DFT results

| crystal | space group | system | measured | functional | computed bandgap energy [eV] |
|---|---|---|---|---|---|
| tetragonal Re2MoO9 (rhenium molybdenum oxide) | I4/mmm, tetragonal | I4/mmm ordered phase, 56% dissimilar pairs | - | PBE | 0.00 |
| InGaNAs | R3m | - | - | rSCAN | 0.00 |
| PtO | P42/mmc | - | PtO (phase not stated): band gap = 1.3 eV (anodic passive film on the metal) | LDA (VWN) | 0.00 |
| In3AlN4 | P-43m | - | - | HSE06@PBE | 1.32 |
| rhombohedral intermetallic CuZn | R-3m, rhombohedral | - | CuZn (Pm-3m): band gap = 0 eV (metallic, no gap) | PBEsol | 0.00 |
| Ge3Si3N8 | Pm | +1.5% uniaxial strain along [100] | - | HSE06@PBE | 4.78 |
| monoclinic TiWO5 (titanium tungsten oxide) | Pm, monoclinic | uniaxial [001] strain of -3.6%, laterally clamped | - | PBE | 1.19 |
| cubic CsHgBr3 (cesium mercury bromide) | Pm-3m, cubic | - | CsHgBr3 (trigonal noncentrosymmetric, P32): band gap = 3.0 eV (powder, UV-vis diffuse reflectance) | PBE+D3(BJ) | 0.00 |
| rhombohedral Ge7Si3 | R3m, rhombohedral | external pressure of 0.5 GPa | - | PBE0 | 1.56 |
| trigonal AlBN2 | P3m1, trigonal | external pressure of 2 GPa | - | rev-vdW-DF2 | 0.18 |
| Ga3P2As | P3m1 | - | - | GW (G0W0 from PBE) | 1.85 |
| MgCdZn2S4 | Amm2 | - | - | HSE06@PBE | 2.92 |
| orthorhombic SnGeO4 | Pmn21, orthorhombic | - | - | HSEsol | 2.40 |
| monoclinic Sn2Si4C3Ge3 | Cm, monoclinic | (010) biaxial strain, ε = +2.4% | - | SCAN | 0.00 |
| rhombohedral ScGaAlInO6 | R3, rhombohedral | uniaxially strained by +0.75% along [0001] | - | HSE06 | 5.05 |
| cubic MgZnIn4O8 (magnesium zinc indium oxide) | F-43m, cubic | (001) biaxial strain, ε = -3% | - | PBE | 1.52 |
| tetragonal sodium lanthanum sulfide (NaLaS2) | I41/amd, tetragonal | orthorhombic Fdd2 starting geometry | - | HSE06 | 3.27 |
| rhombohedral barium titanate | - | uniaxially strained by -1.5% along [0001] | unstrained BaTiO3 (P4mm): band gap = 3.2 eV | TPSS | 2.21 |
| tetragonal BaCaTi2O6 (barium calcium titanium oxide) | P4/mmm, tetragonal | uniaxial [110] strain of +1%, laterally clamped | - | B3LYP | 3.54 |
| monoclinic YScTi2O7 (yttrium scandium titanium oxide) | C2, monoclinic | - | - | PBE | 3.77 |
| hexagonal InAlO3 (indium aluminum oxide) | P63/mmc, hexagonal | - | - | r2SCAN | 3.04 |
| orthorhombic Sn2ZrTiO6 (tin zirconium titanium oxide) | Pmm2, orthorhombic | - | - | HSE06 | 2.80 |
| Ag3Au5 | I4/mmm | +1% biaxial strain in the (110) plane | - | PBE | 0.00 |
| monoclinic ScInGa2N4 (scandium indium gallium nitride) | Pm, monoclinic | uniaxially strained by +4.5% along [100] | - | PBEsol | 1.17 |